Ti2S (#58) by r2SCAN → mean ε2 of the transitions between bands from 800 to 2500 nm 40.3, mean absorption of a small sphere in water from 700 to 1350 nm 4.7 μm² per μm³, mean absorption of a small sphere in water from 400 to 700 nm 14.4 μm² per μm³
Cd2Sn2As3P (#5) by r²SCAN+rVV10 → magnetic moment 0.0 μB/atom
Ti6C2O (#136) by r2SCAN → volume 13 Å³/atom
Ta3O7F (#65) by r²SCAN+D4 → volume 12 Å³/atom
V7(PO4)6 (#2) by r2SCAN → volume 11 Å³/atom
Fe6IrSi(112) surface (#123) by r2SCAN → surface energy 2.2 J/m2
Ag2CdSiS4 (Pc), carriers: holes, per-atom: 0.1 by PBEsol → superconducting temperature with 0.1 holes per atom 1.8 K, superconducting temperature by anisotropic theory with 0.1 holes per atom 2.1 K, electron-phonon coupling λ with 0.1 holes per atom 0.57, logarithmic mean energy of the phonons that couple with 0.1 holes per atom 10.0 meV
Y2Ni3Rh (#166) by r2SCAN → root-mean-square Fermi velocity 2.84 10⁵ m/s, plasma frequency along a 3.70 eV, plasma frequency along b 3.70 eV, plasma frequency along c 3.69 eV
Tc2N (#194) by r²SCAN+rVV10 → formation energy -0.3 eV/atom
ScTi5N6 (#12) by r2SCAN → bulk modulus 281 GPa
ZnBe3Te4 (#160), temperature: 300, mass of: Te, mass: 32.1 by Boltzmann equation in r²SCAN, with Te's mass set to 32.1 → share of the lattice thermal conductivity that is tunnelling between modes at 300 K by the Boltzmann equation in r2SCAN, with one element's mass changed 0.75 %, share of the heat-carrying phonons' scattering that is by four-phonon collisions at 300 K by the Boltzmann equation in r2SCAN, with one element's mass changed 9.0 %, free path beyond which half of the heat is carried at 300 K by the Boltzmann equation in r2SCAN, with one element's mass changed 101.4 nm, lattice thermal conductivity along a at 300 K by the Boltzmann equation in r2SCAN, with one element's mass changed 28.65 W/(m K), lattice thermal conductivity along b at 300 K by the Boltzmann equation in r2SCAN, with one element's mass changed 28.65 W/(m K), lattice thermal conductivity along c at 300 K by the Boltzmann equation in r2SCAN, with one element's mass changed 10.92 W/(m K)
Li2NiMnTi2O8 (#12) by r²SCAN+U → bulk modulus 131 GPa
germanium disulfide-II by PBEsol → formation energy -0.3 eV/atom [expt.: GeS2 (P21/c): formation enthalpy = -125 kJ/mol (at 298 K, by fluorine bomb calorimetry)]
Zr3Hg(310) surface (#223) by r2SCAN → surface energy 1.9 J/m2
Ba3Ca3Sb2N2(10-10) surface (#194) by r²SCAN+rVV10 (remark: may be polar) → surface energy 0.8 J/m2
gallium(III) sulfide (#166) by r2SCAN → electron-phonon coupling λ with 0.1 electrons per atom in r2SCAN 0.43, logarithmic mean energy of the phonons that couple with 0.1 electrons per atom in r2SCAN 16.3 meV, superconducting temperature by anisotropic theory with 0.1 electrons per atom in r2SCAN 1.1 K, superconducting temperature with 0.1 electrons per atom in r2SCAN 1.1 K
orthorhombic magnesium germanium nitride (#33) by r²SCAN+rVV10 → lattice thermal conductivity along a at 300 K by the Boltzmann equation in r2SCAN 63.21 W/(m K), lattice thermal conductivity along b at 300 K by the Boltzmann equation in r2SCAN 67.02 W/(m K), lattice thermal conductivity along c at 300 K by the Boltzmann equation in r2SCAN 68.78 W/(m K), free path beyond which half of the heat is carried at 300 K by the Boltzmann equation in r2SCAN 283.4 nm, mean lattice thermal conductivity with one isotope of each element at 300 K by the Boltzmann equation in r2SCAN 73.41 W/(m K), share of the heat-carrying phonons' scattering that is by four-phonon collisions at 300 K by the Boltzmann equation in r2SCAN 1.9 %
K3MnO3 (P21/c) by r2SCAN → magnetic moment 0.0 μB/atom
lithium niobite (LiNbO2) by HSE06 → calculated least direct gap 2.41 eV, calculated band gap with spin-orbit coupling 2.35 eV
CdZnSi2P4 (#82), temperature: 300, grain: 20, mass of: Si, mass: 89.0 by Boltzmann equation in r²SCAN, with Si's mass set to 89 → mean lattice thermal conductivity in grains of 20 nm at 300 K by the Boltzmann equation in r2SCAN, with one element's mass changed 2.93 W/(m K)
HgZnSe2 (#122) by r²SCAN+rVV10 → bulk modulus 60 GPa
Zr6AlC4 (#63) by r²SCAN, at 300 K with vibrations → volume at 300 K with vibrations by r2SCAN 15.51 Å³ per atom
Nb2OsH2 (I4/mmm) by r2SCAN → volume 11 Å³/atom
SmCdGa(10-10) surface (#189) by r2SCAN → surface energy 1.3 J/m2
CuCdAlTe3 (#8) by r²SCAN+rVV10 → bulk modulus 52 GPa
Ga2TeS2 (#109) by derived from first-order quasi-harmonic phonons in HSE06 (with r²SCAN's k-mesh correction) → thermoelastic relaxation strength at 300 K by HSE06 4.24 parts per thousand
scheelite strontium tungstate by r²SCANh, of the electrons alone, at long wavelengths → birefringence 0.008, refractive index 1.805 [expt.: refractive index = 1.8719 (at 589 nm, along c)]
cobalt(II) iodate (#4) by r²SCAN+U → calculated band gap 3.0 eV [expt.: band gap = 3.7 eV (powder, optical absorption edge)]
lanthanum(III) molybdate(11-2) surface (#15) by r2SCAN → surface energy 0.5 J/m2
Sc6InS3 (#11) by r2SCAN (remark: the magnetic order is undecided) → magnetic moment 0.0 μB/atom
CuIn2AsS2 (#119) by r2SCAN → free path beyond which half of the heat is carried at 300 K by the Boltzmann equation in r2SCAN 112.6 nm, share of the heat-carrying phonons' scattering that is by four-phonon collisions at 300 K by the Boltzmann equation in r2SCAN 18.9 %
La4Cu2O (#139) by r2SCAN → magnetic moment 0.0 μB/atom